As2CuSr2Zn in P-6m2
functional: r²SCAN
calculated density: 5.418 g/cc
mean nearest-neighbour (NN) spacing: 2.700 Å
a-axis length: 4.214 Å
length of lattice vector c: 9.050 Å
average distance from the Zn site to its 3 nearest neighbors: 2.433 Å

NaLiCdO2 in C2/m
functional: HSEsol
elastic-constant Debye temperature TD: 342.6 K

Ag2S3SeSiZn in P1
functional: DFT-LDA
remark: doubtful
directionally averaged hole effective mass (harmonic mean): 0.814 mₑ

alpha-SnS in Pnma, -2.25% biaxial strain in the (001) plane, other dimensions held
functional: GGA-PBEsol
remark: doubtful: it relaxed to a cell whose proportions differ from the given one's by over 8%
E(ε) − E(0): 8.993 meV per atom
direction-averaged in-plane stress σip (positive for tension): -2.710 GPa

N2NbTa in Amm2
functional: r²SCAN
calculated density: 11.79 g/cc
mean nearest-neighbour (NN) spacing: 2.198 Å
a-axis length: 5.602 Å
lattice constant b: 8.878 Å
length of lattice vector c: 5.128 Å
average distance d_avg from Nb to the 6 nearest atoms: 2.220 Å

chalcopyrite AgAlSe2
functional: HLE16
mean clamped-ion dielectric constant: 4.885
direction-averaged n(0): 2.210
measured: refractive index = 2.47 (chalcopyrite)

AuGaZn2 in P4/mmm
functional: r²SCAN
E_form: -0.1 eV atom⁻¹

AgInS5Zn3 in P1, at 2 GPa
functional: GGA-PBEsol
remark: without LO-TO splitting
highest optical phonon frequency at Γ: 356 1/cm

Cd3Mg2SSe4 in R3m, +0.75% biaxial strain parallel to (0001)
functional: GGA-PBEsol
remark: doubtful
mean clamped-ion dielectric constant: 6.251
direction-averaged n(0): 2.500

Ga4As3Sb in P-4m2
functional: r²SCAN
min. optical phonon freq. at Γ (imag. as negative): 57.91 1/cm
mean κ_lat (T = 300 K): 25.41 W/(m K)
κL (⊥ c, 300 K): 27.34 W/(m K)
lattice contribution to the c-axis thermal conductivity at 300 K: 21.56 W/(m K)
Tr(κL)/3 at 300 K with zero isotopic mass variance: 25.97 W/(m K)

F2HNa3 in Immm, +0.8% [001] uniaxial strain
functional: r²SCAN
longest H–X distance (X = first-shell neighbor): 2.362 Å
average transverse strain: -0.171 %

As2In5Sb3 in R3m, +1.5% biaxial strain parallel to (11-20), zero out-of-plane strain
functional: r2SCAN0
calculated direct gap Eg,dir: 0.362 eV
measured: unstrained InAs0.4Sb0.6 (alloy, F-43m): optical gap = 0.1 eV (298 K, approximate composition of gap minimum; may be raised by Moss-Burstein shift, optical absorption)

CdHgS2 in I-42d
functional: CAM-B3LYP
average volume per atom: 26 Å³/atom

SnCuGe in F-43m
functional: r²SCAN
calculated density: 7.222 g/cc
mean nearest-neighbour (NN) spacing: 2.670 Å
a-axis length: 6.166 Å
average distance from the Cu site to its 8 nearest neighbors: 2.670 Å

Ag4BC in P4/mmm
functional: PET-OMat-S (machine-learned potential)
E_form: 1.1 eV atom⁻¹

La2Fe2Al2C in C2/m, +1.6% biaxial strain in the (001) plane, other dimensions held
functional: GGA-PBEsol
min. optical phonon freq. at Γ (imag. as negative): 100.2 1/cm

CsKO3Sn2 in C2
functional: MACE-MPA-0+D3(BJ) (machine-learned potential)
remark: without LO-TO splitting
highest optical phonon frequency at Γ: 579 1/cm

cubic F6MnZr in Fm-3m, +1% biaxial strain parallel to (001), zero out-of-plane strain
functional: PET-OMat-S (machine-learned potential)
remark: without LO-TO splitting
highest optical phonon frequency at Γ: 604 1/cm

AlCd2CuS4 in I-4, lattice fixed to that of CuHg2AlS4
functional: PET-OMAD-S (machine-learned potential)
min. optical phonon freq. at Γ (imag. as negative): 63.32 1/cm

MgS4Te2Zn5 in P3m1
functional: r²SCAN
E_form: -0.8 eV atom⁻¹

Al3B2Ga2P7 in R3m
functional: r2SCAN+D3(BJ)
calculated direct gap Eg,dir: 1.281 eV

GeInLa2 in P4/mmm
functional: GGA-PBEsol
second-order elastic constant C13: 42.36 GPa
second-order elastic constant C33: 85.19 GPa
second-order elastic constant C44: 30.44 GPa
polarization-averaged intraband plasma energy: 3.837 eV
bare in-plane plasma frequency ωp,ab: 3.647 eV
ħω_p,c: 4.193 eV

wurtzite GaN in P63mc
functional: GGA-PBEsol
average volume per atom: 11 Å³/atom
measured: volume = 11.52 Å³/atom (diffraction)

LuTiNO2 in I212121
functional: MACE-MPA-0 (machine-learned potential)
min. optical phonon freq. at Γ (imag. as negative): -94.24 1/cm

Fe3PbSi2 in P-6m2
functional: DFT-LDA
electronic DOS in a window of about ±0.2 eV centered on the Fermi energy: 0.915 states/eV per atom
spin polarisation in the vicinity of the Fermi level: -43.65 %
largest single-site spin moment (m_max): 1.495 Bohr magnetons

NiTi2 in I4/mmm, +2.4% biaxial strain parallel to (001)
functional: GGA-PBEsol
min. optical phonon freq. at Γ (imag. as negative): 170.0 1/cm

Cd2HgTe6Zn3 in P3m1
functional: GGA-PBEsol
E_form: -0.3 eV atom⁻¹

Al3Co4Ni2Pt2Si in Fmm2
functional: r²SCAN
remark: doubtful: the cell isn't fully relaxed
E_form: -0.1 eV atom⁻¹

HfS2 in R-3m, at 1 GPa
functional: DFT-LDA
calculated direct gap Eg,dir: 1.660 eV

Zr2TiS2Se4 in C2/m
functional: rVV10
K0: 37 GPa

GeH3Na in R3m
functional: DD-r2SCANH
calculated VBM–CBM gap: 3.9 eV

BaBr2H6Sr3 in Cm
functional: r²SCAN
calculated VBM–CBM gap: 2.6 eV